Computed values

rev-vdW-DF2 gives Ta4WN4Cl4 [P3m1] (pressure: 6 GPa) a N(E) within ~0.4 eV of EF of 0.471 states/eV per atom.

GGA-PBE gives TaW2MoP4 [Pmm2] (uniaxial strain ε = +3% along [100]) a N(E) within ~0.2 eV of EF of 0.407 states/eV per atom, an elastic strain energy of 10.61 meV/atom and a stress along the uniaxial loading direction (positive for tension) of 7.556 GPa.

GGA-PBE predicts that GaAlNSb [Pmm2] has a cell volume per atom of 19 Å³/atom.

In experiments on TiO2 (anatase, I41/amd), the hole mass is 0.8 m_e. r2SCAN meta-GGA gives rutile TiO2 [P42/mnm] a harmonic mean of the directional hole effective masses of 2.559 m_0.

PBE+D3(BJ) predicts that AgBiPCl [Pmn2_1] (uniaxial strain ε = +0.75% along [100]) has a cell volume per atom of 23 Å³/atom.

HSE06@PBE gives CdZnSn4O10 [Amm2] (+2% biaxial strain in the (010) plane, other dimensions held) a calculated min. direct gap of 2.347 eV.

GGA-PBEsol gives HgZnSeTe [R3m] (-3% biaxial strain in the (10-10) plane) (remark: without LO-TO splitting) a highest Γ-point phonon frequency of 188 1/cm.

r²SCAN+D3(BJ) gives BiSbSTe2 [R3m] a calculated band gap of 0.4 eV.

MACE-MPA-0 (machine-learned potential) predicts that TiNb3Co8 [P-4m2] has a cell volume per atom of 13 Å³/atom.

r2SCAN meta-GGA gives Ta2Nb2V3N7 [C2/m] (under biaxial strain of +1.2% in the (001) plane) a N(E) within ~0.4 eV of EF of 0.537 states/eV per atom, an elastic strain energy of 3.217 meV/atom and a half-trace of the in-plane stress tensor (compression negative) of 4.309 GPa.

PBEsol+U gives MgCuO2 [P-6m2] (under biaxial strain of +1% in the (0001) plane) a cell volume per atom of 11 Å³/atom.

GGA-PBE predicts that Nb4Co2B [Fd-3m] has a highest spin moment of any atom of 0.620 μB.

GGA-PBEsol gives ordered In0.5Ga0.5P0.5As0.5 [Cm] (uniaxial strain ε = +1.5% along [010]) a cell volume per atom of 24 Å³/atom.

GGA-PBEsol predicts that a 2D sheet of ordered Hf0.5Zr0.5S2 (in-plane εxx = εyy = +3%) (remark: doubtful) has an elastic strain energy of 19.00 meV/atom.

GGA-PBE predicts that MnFe [P4/mmm] (uniaxial strain ε = +0.8% along [001]) (remark: doubtful) has a cell volume per atom of 11 Å³/atom.

vdW-DF-cx gives a sheet of W2S3Se (+2% uniaxial strain along a shortest lattice vector) (remark: doubtful) an electron affinity (EA) of 3.7 eV.

PBE+D3(BJ) predicts that TaMo3S8 [Imm2] has a calculated band gap of 0.0 eV.

As measured, CuO (monoclinic (tenorite), C2/c) has a highest zone-centre phonon of 625 cm⁻¹ (powder, 300 K, Raman spectroscopy). AM05+U predicts that CuO [P4_2/mmc] (remark: without LO-TO splitting) has a highest Γ-point phonon frequency of 520 1/cm.

Measurements on SnNi3 (LT, P63/mmc) find a formation enthalpy of -99.6 kJ/mol (298 K, nominal composition Ni0.74Sn0.26, tin solution calorimetry). LAK gives L12 SnNi3 [Pm-3m] (remark: doubtful: it includes the strain energy of another functional's geometry) an enthalpy of formation of 0.0 eV per atom.

In experiments on YNbO4 (C2/c) at ambient pressure, the volume is 12.22 Å³/atom (diffraction). PET-OMAD-S (machine-learned potential) gives YNbO4 [Cmmm] (pressure: 2.5 GPa) a cell volume per atom of 13 Å³/atom.

PET-OMAD-S+D3(BJ) (machine-learned potential) predicts that ordered MoS0.5SeTe0.5 [P2_1/m] (under biaxial strain of +1.2% in the (001) plane) has a cell volume per atom of 20 Å³/atom.

In experiments on Ni0.5Mn0.5Al (alloy, Pm-3m), the saturation moment per atom is 0.385 μB (4 K, vibrating sample magnetometry). GGA-PBEsol predicts that Al2MnNi [P4/mmm] has a magnetization M of 0.5 μ_B/atom.

HSEsol gives Ge2V2Te5 [P-3m1] (ordered, space group P-3m1, 29% unlike pairs) a magnetization M of 0.4 μ_B/atom.

r²SCAN+D3(BJ) predicts that SnAsBr [P3m1] has a cell volume per atom of 28 Å³/atom.